DFT results

L12 Ni$_{3}$Sn, biaxial ε$_{∥}$ = -1.5%, (001) plane by DFT-HSE06 -> volume 12.3 Å³ per atom; vs experiment: unstrained Ni3Sn (Pm-3m): volume 13.03 Å³/atom (diffraction)